First-principles data

half-Heusler NiErSb in F-43m, no. 216, +2% equibiaxial strain in (110)
functional: MACE-MPA-0 (machine-learned potential)
mean atomic volume: 21.7 A^3/atom
observed: unstrained NiErSb (F-43m): volume 20.55 Å³/atom (diffraction)